[WC] HfSe₂SnTe₂ (100) (space group C2/m, #12), 6.2 Å thick layer: surface energy σ = 0.07 J/m^2
[HSE06 hybrid DFT] brownmillerite dicalcium aluminate, Sc on the Ca site (Sc_Ca), on 1 of 8 sublattice sites: length of lattice vector a = 14.19 angstrom, b lattice parameter = 5.413 angstrom, unit cell dimension c = 5.253 angstrom, ⟨dNN⟩ (dopant site, 7-fold coordination) = 2.369 angstrom, change in average atomic volume = -0.681 %
[HSE06 hybrid DFT] LuWO4Cl (space group P-1), neutral O vacancy (site 1 of 4), 28-atom cell (remark: doubtful): theoretical maximum bandgap in the neighbourhood of the Fermi energy = 2.487 eV
[r2SCAN0] Cl₉Cs₄I₃Pb₄ (space group Pm, #6): theoretical band gap Eg = 4.39 eV
[DFT (PBEsol)] Lu6In2S7O5 (space group P1) (remark: doubtful): hole effective mass mh* harmonically averaged over directions = 1.091 mₑ
[r2SCAN meta-GGA] Al₂AsP (space group C222, #21), Ge on the As site (Ge_As) (site 1 of 2), on 1 of 12 sublattice sites: substitution energy = 2.41 eV
[HSE06 hybrid DFT] AuNiPtZn₃Zr₃ (space group P3, #143), neutral Au-on-Zr antisite defect (Au_Zr), supercell of 27 atoms: density of states N(E) averaged over approximately EF ± 0.4 eV = 0.475 states/eV per atom
[r2SCAN meta-GGA] Ag₄Al₂Mg (0001) (space group R3̄m, #166), 13.9 Å thick layer: avg. NN distance rNN = 2.634 angstrom, film thickness (nucleus to nucleus) = 12.19 angstrom, shortest nearest-neighbor distance = 2.624 angstrom
[HSE06 hybrid DFT] IrNi₅Zn₄ (101) (space group P4/mmm, #123), 7.8 Å thick layer (remark: doubtful: it includes the strain energy of another functional's geometry): surface energy σ = 1.88 J/m^2
[HSE12s] 4H-cadmium(II) bromide, two-dimensional crystal, 4L: theoretical smallest direct gap = 4.330 eV, hole effective mass mh* harmonically averaged over directions = 1.715 mₑ [experiment: bulk CdBr2 (R-3m): optical gap 4.96 eV (lowest exciton absorption band)]
[r2SCAN-L] B-tantalum(V) oxide (001), 8.1 Å thick layer: VBM depth below vacuum = 8.32 eV
[DFT (PBEsol)] AlGePSr₂ (010) (space group P2₁/m, #11), 12.7 Å thick layer: conduction band minimum below the vacuum level = 2.99 eV
[DFT (PBEsol)] TaNbAsP (space group Cc), Si substituting for As (site 1 of 2), 1 in 8: substitution energy = 0.76 eV
[CHGNet 0.3.0 (machine-learned potential)] Ba₂MoO₄ (001) (space group I4/mmm, #139), 6.7 Å thick layer: surface energy σ = 0.26 J/m^2
[DFT (PBEsol)] Br₆Rb₂Re (space group Fm3̄m, #225) (remark: not the ground state): ΔHf = -1.13 eV/atom
[r2SCAN meta-GGA] Fe5Pt3PdNi (space group P4mm), (110) surface, 3.8 Å film (remark: doubtful): density of states N(E) averaged over approximately EF ± 0.2 eV = 0.722 states/eV per atom
[HSE06 hybrid DFT] Co₃Fe₁₂Ni (space group Pm3̄m, #221): magnetic moment = 2.48 μB/atom
[MS1] N₂Ti₃Zr (010) (space group Amm2, #38), 6.9 Å thick layer (remark: doubtful: it includes the strain energy of another functional's geometry): surface energy σ = 2.22 J/m^2
[HSE06 hybrid DFT] Ir₂SrZn (space group R3̄m, #166), Pt on the Ir site (Pt_Ir), on 1 of 16 sublattice sites: density of states N(E) averaged over approximately EF ± 0.4 eV = 0.424 states/eV per atom
[r2SCAN meta-GGA] Pd₅Pt₄Zn (110) (space group Pmmm, #47), 9.0 Å thick layer: surface energy σ = 1.56 J/m^2
[SevenNet-l3i5+D3(BJ) (machine-learned potential)] CaO₃Sr₂ (space group P3̄m1, #164) (remark: without LO-TO splitting): highest optical phonon frequency at Γ = 443 cm^-1
[HSE06 hybrid DFT] Sc2PdSi2 (space group P4/mbm): theoretical band gap Eg = 0.00 eV
[r2SCANh] Hf₃S₈Sn (space group P2/m, #10), Nb on the Hf site (Nb_Hf) (site 1 of 2), on 1 of 6 sublattice sites (remark: doubtful: the moment doesn't fit the electron count, so bands are partly filled on this k-mesh): theoretical maximum bandgap in the neighbourhood of the Fermi energy = 0.352 eV, theoretical E_gap (HOMO-LUMO) = 0.000 eV, cell spin magnetic moment = 0.750 μ_B, largest atomic spin magnetic moment = 0.362 μ_B
[MACE-MPA-0 (machine-learned potential)] AgO₂Pt (010) (space group C2/m, #12), 7.7 Å thick layer: surface energy σ = 1.29 J/m^2